DFT results

Formula & Symmetry & Case & Theory & Remark & Result & lab value \\
\hline
ordered Ga$_{1.5}$Al$_{1.5}$P$_2$N & P3m1, trigonal & (11$\bar{2}$0)-plane biaxial strain: -3.6% & r²SCAN+D4 & - & cell volume per atom 16.0 Å³/atom & - \\
ordered Sn$_{0.5}$Ge$_{0.5}$ & P$\bar{6}$m2, hexagonal & - & rSCAN & - & DOS within ~0.2 eV of E$_F$ 0.026 states/eV per atom & - \\
VNi$_2$Al & P4/mmm, tetragonal & - & PBEsol & without LO-TO splitting & maximum zone-center phonon frequency (no LO-TO splitting) 334 cm⁻¹ & - \\
SbN2F5 & Immm & - & TASK & - & theoretical band gap 5.76 eV & - \\
oxammite (C$_2$H$_{10}$N$_2$O$_5$) & - & (100)-plane biaxial strain: +2.4% & RS-DDH & - & theoretical band gap 7.57 eV & - \\
MnCoB$_2$ & Pmc2$_1$, orthorhombic & - & r2SCAN & - & magnetic moment 0.55 μB/atom & Co0.5Mn0.5B (alloy, Pnma): saturation moment per atom = 0.4245 μB (VSM) \\
C$_{10}$H$_7$N$_3$ & P$\bar{1}$, triclinic & - & rVV10 & doubtful: the cell isn't fully relaxed & ΔH$_f$ -0.06 eV/atom & - \\
WTa$_2$S$_4$Se$_2$ & P3m1, trigonal & - & r2SCAN & - & DOS within ~0.2 eV of E$_F$ 0.567 states/eV per atom & - \\